Compound  Space group  System  experimental value  Theory  Remark  Result
RuCoGeSi  -  (100) slab, about 14 Å thick (on the ordered crystal's own axes), with Sn for the outermost Ge  -  DFT-PBEsol  -  density of electronic states g(E) within roughly 0.2 eV on either side of the Fermi level 0.567 states/eV per atom; spin polarization near EF -8.53 %; maximum spin magnetic moment on a single atom 0.614 μB
zinc-blende ZnSe  F-43m  (110) surface, 10.0 Å film  ionisation energy 6.82 eV ((110) face, photothreshold)  rev-vdW-DF2  -  ionization energy 5.80 eV
SnSi2Ge3  P3m1, trigonal  Al atom occupying a Si lattice site (AlSi) (site 2 of 2), 1 in 8  -  DFT-PBEsol  -  density of electronic states g(E) within roughly 0.4 eV on either side of the Fermi level 0.117 states/eV per atom
LaNi2P2  I4/mmm, tetragonal  (1 0 0) surface plane, 4.0 Å film  -  DFT (LDA)  -  workfunction 3.77 eV
ordered Si0.5Ge0.5O2  Cmmm, orthorhombic  (1 0 0) surface plane, 12.3 Å film  -  DFT-PBE  -  ionization energy 8.02 eV
Sr2PH  P3m1, trigonal  (11-20) surface plane, 4.4 Å film  -  DFT-PBEsol  -  E_surf 0.55 J m-2
B2CTe  P3m1, trigonal  free-standing 2D crystal, 1 layer  -  vdW-DF2  doubtful  workfunction 2.75 eV
HfOS  P213  neutral O vacancy, 24-atom cell  -  HSE06@PBE  doubtful  calculated largest gap near EF 1.873 eV
WNbO4  Cmmm, orthorhombic  (0 1 0) surface plane, 7.0 Å film  -  DFT-r2SCAN  -  E_surf 1.22 J m-2
Cd2Al5  I4/mmm, tetragonal  -  -  DFT (LDA)  -  density of electronic states g(E) within roughly 0.4 eV on either side of the Fermi level 0.388 states/eV per atom
Ge2Bi2Se5  Cm, monoclinic  -  -  DFT (LDA)  -  calculated band gap Eg 0.31 eV
TiTaAl2  Pmmm  neutral Ti vacancy, 32-atom cell, from the pure elements  -  DFT-PBE  doubtful: it includes the strain energy of another functional's geometry  defect formation enthalpy ΔHf 1.90 eV
α-CdSO4  Pmn21  -  -  HSE06@PBE  -  calculated min. direct gap 5.491 eV
LaMnSi2  Cmcm, orthorhombic  -  ordered moment 2.07 μB (TbFeSi2 type, for Mn, neutron diffraction)  LAK  -  density of electronic states g(E) within roughly 0.4 eV on either side of the Fermi level 0.454 states/eV per atom; spin polarization near EF 3.72 %; maximum spin magnetic moment on a single atom 2.438 μB
hexagonal molybdenum ditelluride  -  free-standing 2D crystal, 4 layers  MoTe2 (P63/mmc): electron affinity 4.14 eV (film, 5.6 nm, UPS valence edge combined with the Tauc gap)  vdW-DF-cx  -  electron affinity χ 3.93 eV
CSi3  P3m1, trigonal  -  -  MACE-MPA-0 (machine-learned potential)  -  formation energy per atom 0.25 eV per atom
Ge2SiC  P-4m2, tetragonal  neutral C-on-Si antisite defect (CSi), 32-atom cell  -  r2SCAN+D3(BJ)  -  density of electronic states g(E) within roughly 0.4 eV on either side of the Fermi level 0.050 states/eV per atom
Li2AgCl3  Immm  (010) surface, 10.5 Å film  -  DFT-PBE  -  electron affinity χ 2.63 eV
α-titanium  P63/mmc, hexagonal  neutral vacancy (VTi), 36-atom cell  -  DFT-PBE  -  density of electronic states g(E) within roughly 0.4 eV on either side of the Fermi level 1.305 states/eV per atom
TiTaC2  R-3m  Zr substituting for Ti, 1 in 7  -  PET-OMat-S (machine-learned potential)  -  substitution energy E_sub 0.22 eV
Al6As5P  Cm, monoclinic  -  -  DFT-PBEsol  -  V/N 22.5 Å³ per atom
TaFe2  Fd-3m, cubic  vanadium atom occupying a Ta lattice site, 1 in 8  -  MACE-MPA-0 (machine-learned potential)  -  substitution energy E_sub 0.52 eV
MnP-type platinum silicide  -  -  volume 14.95 Å³/atom (diffraction)  DFT-r2SCAN  -  V/N 15.1 Å³ per atom
LaB6 (lanthanum hexaboride)  Pm-3m, cubic  (1 1 0) surface plane, 8.8 Å film  work function 2.5 eV (single crystal, (110) face, 298 K, clean, photoelectron spectroscopy)  DFT-PBE  -  workfunction 4.92 eV
ordered Hf0.5Ti0.5N  P4/nmm, tetragonal  (1 0 0) surface plane, 9.4 Å film  -  SCAN  -  workfunction 3.50 eV
In2CS  R3m  (11-20) surface, 7.7 Å film  -  PBE0  -  calculated band gap Eg 1.80 eV
ordered Si0.5Ge0.25Sn0.25  R3m, rhombohedral  (11-20) surface plane, 8.1 Å film, hydrogen-capped  -  DFT-PBE  -  ionization energy 4.57 eV
VSe2 (vanadium diselenide)  -  Br atom occupying a Se lattice site (Br_Se) in a sheet, 7.14% Br  -  DFT-PBEsol  doubtful  workfunction 5.18 eV
ordered Zr0.5Ti0.5N  Pmmn, orthorhombic  (1 0 0) surface plane, 7.7 Å film  -  DFT-PBE  -  density of electronic states g(E) within roughly 0.2 eV on either side of the Fermi level 0.420 states/eV per atom
rock-salt titanium monocarbide  -  (0 0 1) surface plane, 4.3 Å film  work function 3.8 eV ((001) face, experiment quoted from Oshima et al.)  DFT-PBE  -  workfunction 3.81 eV
ZrSnS2Se2  P2/m  sheet, 2 layers  -  optB86b-vdW  doubtful  density of electronic states g(E) within roughly 0.2 eV on either side of the Fermi level 0.149 states/eV per atom
GeS2 (germanium(IV) sulfide)  -  In atom occupying a Ge lattice site (InGe) in a sheet, 25% In  -  DFT-PBEsol  -  distance between the outermost atomic planes 3.208 Å; mean dopant-site bond length (CN = 4) 2.438 Å; relative variation of the area per atom 1.895 %